Calculated properties

| Formula | Space group | Case | Theory | Remark | Result | measured |
|---|---|---|---|---|---|---|
| C14 Laves phase ZrTc$_{2}$ | - | - | DFT-PBEsol | - | net magnetization 0.00 μB/atom | - |
| K2BaSnTe4 | I-42m | - | DFT-HSE06 | - | ΔH$_{f}$ -1.10 eV/atom | - |
| Ca$_{35}$TaN$_{12}$Te$_{18}$ | P1, No. 1 | - | r²SCAN+rVV10 | the magnetic order is undecided | maximum atomic magnetic moment μ$_{max}$ 0.14 Bohr magnetons; magnetisation μ$_{0M}$ 0.00 T | - |
| In$_{6}$WO$_{12}$ | R$\bar{3}$, No. 148 | - | HSE06 with spin-orbit coupling where it matters, over all directions | - | electron band mass 0.29 m₀ | - |
| Sr$_{2}$Sc$_{2}$(B$_{2}$O$_{5}$)(BO$_{3}$)$_{2}$ | P$\bar{1}$, No. 2 | - | r²SCAN+rVV10 | - | G 53 GPa; modulus of elasticity 138 GPa | - |
| Ca$_{2}$Ga$_{3}$Ge | P3m1, No. 156 | - | r²SCAN+rVV10 | - | density ρ 4.48 g/cc; decomposition energy (negative if stable) 19 meV atom⁻¹; cohesive energy of the solid 3.53 eV/atom; Fermi-level density of states 0.24 per eV per atom | - |
| (11$\bar{2}$8) CaZnGe surface | P6$_{3}$/mmc, No. 194 | - | DFT-r2SCAN | - | work function Φ 3.80 eV | - |
| Y3TaO7 | C2221 | - | DFT-r2SCAN | - | particle elongation (Gibbs–Wulff construction) 1.23; Wulff shape flatness 1.11; percentage area of the main crystallographic form in the equilibrium habit 58 %; mean specific surface energy of the Wulff polyhedron 1.067 J/m²; energy of formation for a particle 5 nanometres in size -3.590 eV/atom; sphericity Ψ of the equilibrium particle shape 0.85 | - |
| Hf7Zr8OsO32 | P1 | - | DFT-r2SCAN | - | density ρ 8.21 g/cc; decomposition energy (negative if stable) 50 meV atom⁻¹; cohesive energy of the solid 7.49 eV/atom | - |
| Hf2Cu2Ga3 | Cmcm | (112) surface | RPBE | - | DFT-RPBE adsorption energy E$_{ads}$ of N -1.60 eV | - |
| Ag$_{3}$Cd$_{2}$F$_{7}$ | Cmc2$_{1}$, No. 36 | - | r²SCAN+rVV10 | - | theoretical minimum direct energy gap 0.96 eV | - |
| eulytite (bismuth orthosilicate) | - | - | an optimally tuned hybrid with spin-orbit coupling | - | theoretical energy gap 5.57 eV | optical gap 4.35 eV (single crystal, transmission cut-off wavelength) |
| cobalt gallate | Fd$\bar{3}$m, No. 227 | - | r²SCAN+U+rVV10 | - | ΔH$_{f}$ -1.95 eV/atom | - |
| CaGdO$_{2}$ | R$\bar{3}$m, No. 166 | chlorine in an interstitial position | DFT-r2SCAN | with one O atom pushed out of its site, with the framework broken | binding energy (BE) of one additional Cl atom -0.18 eV | - |
| Ca$_{2}$Rh$_{2}$Sb | C2/c, No. 15 | - | DFT-r2SCAN | - | ΔH$_{f}$ -0.77 eV/atom | - |
| Hf$_{12}$Sn$_{3}$NbO$_{32}$ | P1, No. 1 | - | DFT-r2SCAN | - | ΔH$_{f}$ -3.33 eV/atom | - |